- LiY3S3TeSe [P-6]: DFT-PBEsol ρ_calc 2.999 g/cm^3, ⟨d_NN⟩ 2.511 angstrom, unit-cell parameter a 9.308 angstrom, c-axis length 4.254 angstrom, mean separation ⟨d⟩ between selenium and its 3 closest neighbors 2.733 angstrom, mean separation ⟨d⟩ between tellurium and its 3 closest neighbors 2.980 angstrom
- alpha-cristobalite GeO2 [P41212], (001) surface, 9.0 Å film: DFT (LDA) CBM depth below vacuum 6.1 eV
- Sn2GePb [P3m1], (11-20) surface plane, 9.2 Å thin film: DFT-PBE ⟨d_NN⟩ 2.763 angstrom, extent of the slab's atomic coordinates along the surface normal 7.032 angstrom, separation of the closest pair of atoms 2.641 angstrom
- Ta3Fe [Fm-3m], vanadium dopant on a Ta site (next to 4 Fe and 4 Ta), 1-in-24 replacement: PET-OMat-S (machine-learned potential) substitution energy E_sub 0.2 eV
- TaNbAsP [Imm2], Ti(Nb) defect, doped with 20% titanium: DFT (LDA) mean density of states in a window of roughly ±0.4 eV centred on E_F 0.294 states/eV per atom
- TaMoN2, (10-10)-oriented film, ~8 Å thick, outermost N replaced by C: DFT-PBE workfunction 4.6 eV
- TiPtSi2 [Pmn2_1]: PET-MAD-S 1.6 (machine-learned potential) enthalpy of formation -0.6 eV atom⁻¹
- In3P2Sb [P3m1], Ge(Sb) defect, 1-in-4 replacement: DFT-r2SCAN unit-cell parameter a 4.272 angstrom, c-axis length 10.66 angstrom, mean dopant-site bond length (CN = 4) 2.601 angstrom, per-atom volume change ΔV/V_0 -2.281 %
- Hf3CN2 [C2/c], O(N) defect (site 1 of 2), 1-in-12 replacement: DFT-r2SCAN unit-cell parameter a 5.602 angstrom, unit-cell parameter b 9.684 angstrom, c-axis length 5.596 angstrom, mean dopant-site bond length (CN = 6) 2.362 angstrom, per-atom volume change ΔV/V_0 0.126 %
- antifluorite lithium selenide: GW (G0W0 from PBE) calculated energy gap 4.4 eV
- Cs4SnTeS3 [R3m]: DFT-PBEsol ρ_calc 4.026 g/cm^3, ⟨d_NN⟩ 2.966 angstrom, unit-cell parameter a 9.888 angstrom, c-axis length 12.77 angstrom, ⟨d_NN⟩ for S 2.408 angstrom, ⟨d_NN⟩ for Te 2.792 angstrom
- L12 TaCo3 [Pm-3m], (111) surface, 8.3 Å film: DFT-r2SCAN workfunction 5.0 eV
- Nb5SiC6 [P31m]: DFT-PBE ρ_calc 6.134 g/cm^3, ⟨d_NN⟩ 2.039 angstrom, unit-cell parameter a 6.283 angstrom, c-axis length 4.472 angstrom, mean separation ⟨d⟩ between silicon and its 4 closest neighbors 1.934 angstrom, mean separation ⟨d⟩ between niobium and its 4 closest neighbors 2.160 angstrom
- TiGeO4 [Cmmm]: DFT-PBE unit-cell parameter a 6.478 angstrom, unit-cell parameter b 6.505 angstrom, c-axis length 2.920 angstrom, ρ_calc 4.980 g/cm^3, ⟨d_NN⟩ 1.930 angstrom, separation of the closest pair of atoms 1.915 angstrom
- V4Co4SnSi3 [P-43m]: mBJ electron band mass 0.48 m0
- ZrPdSn [F-43m]: PET-OMat-S (machine-learned potential) atomic volume 22 Å³ per atom [measured: volume 21.05 Å³/atom (diffraction)]